Calculated properties

DFT-PBEsol run on YAgO2 [P63/mmc], +3.6% biaxial strain in the (0001) plane finished: calculated band gap Eg = 2.52 eV
mBJ run on CuAu-ordered Ga2PAs, +1% biaxial strain in the (100) plane finished: calculated band gap Eg = 1.68 eV; vs observed: unstrained GaP0.5As0.5 (alloy, F-43m): band gap = 2.05 eV
DFT-PBE run on rhombohedral CoNiSi4 [R-3m, rhombohedral], +3% biaxial strain in the (10-10) plane, other dimensions held finished: calculated band gap Eg = 0.00 eV
DFT-r2SCAN run on rhombohedral MnRu3 [R-3m, rhombohedral] (remark: not the ground state) finished: calculated band gap Eg = 0.00 eV
HSE06@PBE run on Ba2ZrHfO6 [Fm-3m] finished: calculated band gap Eg = 5.13 eV
r2SCAN+D3(BJ) run on gamma-GaSe [R3m] finished: calculated band gap Eg = 1.23 eV; vs observed: band gap = 2.1 eV (Photoluminescence)
DFT-PBE run on rhombohedral Mn2Ag4GaPb [R-3m, rhombohedral] finished: calculated band gap Eg = 0.00 eV
DFT-r2SCAN run on Al2PBi [P3m1] (remark: doubtful: so small a gap may close between the k-points) finished: calculated band gap Eg = 0.03 eV
HSE06@PBE run on trigonal InGa3Se3S [P3m1, trigonal], +1.2% biaxial strain in the (0001) plane finished: calculated band gap Eg = 1.23 eV
DFT-r2SCAN run on HfS2, sheet finished: calculated band gap Eg = 1.69 eV
SCAN run on tetragonal MgCl2 [P4_2/mnm, tetragonal], +2% biaxial strain in the (001) plane, other dimensions held finished: calculated band gap Eg = 5.39 eV; vs observed: unstrained MgCl2 (R-3m): band gap = 9.2 eV
SCAN run on Zn2As2O7 [C2/m] finished: calculated band gap Eg = 2.18 eV
GW (G0W0 from LDA) run on orthorhombic LiNbO3 [Amm2, orthorhombic] finished: calculated band gap Eg = 4.20 eV; vs observed: LiNbO3 (R3c): optical gap = 3.68 eV (direct, stoichiometric composition)
DFT-PBE run on In2Al [I4/mmm] finished: calculated band gap Eg = 0.00 eV
HSE06@PBE run on orthorhombic MgZnO2 [Pmn2_1, orthorhombic], +0.8% biaxial strain in the (001) plane finished: calculated band gap Eg = 3.52 eV; vs observed: MgZnO2 (alloy, P63mc): band gap = 4.5 eV (film)
HSE06@PBE run on orthorhombic HgGa2S4 [Ama2, orthorhombic] finished: calculated band gap Eg = 1.62 eV; vs observed: HgGa2S4 (defect chalcopyrite, I-4): band gap = 2.84 eV (298 K)
r2SCAN+D3(BJ) run on monoclinic NaHZr2O5 [Cm, monoclinic], on the lattice of NaHTi2O5 finished: calculated band gap Eg = 2.48 eV
GW (G0W0 from PBE) run on TlGeI3 [R3m], -0.8% uniaxial strain along [0001] finished: calculated band gap Eg = 1.38 eV
HSE06@PBE run on tetragonal HfWO5 [I4mm, tetragonal], at 8 GPa finished: calculated band gap Eg = 3.46 eV
DFT-PBE run on rhombohedral In3GaScN5 [R3m, rhombohedral] finished: calculated band gap Eg = 0.32 eV
DFT-PBE run on orthorhombic TiSi2O6 [C222, orthorhombic], +2% biaxial strain in the (001) plane, other dimensions held finished: calculated band gap Eg = 3.89 eV
LDA (VWN) run on PbSnCO [P3m1] finished: calculated band gap Eg = 0.00 eV
DFT-r2SCAN run on triclinic TiSi2GeO8 [P-1, triclinic], at 16 GPa finished: calculated band gap Eg = 2.27 eV
RPBE+D3 run on tetragonal GeS2 [P4_2/nmc, tetragonal] finished: calculated band gap Eg = 1.14 eV; vs observed: GeS2 (amorphous): optical gap = 3.07 eV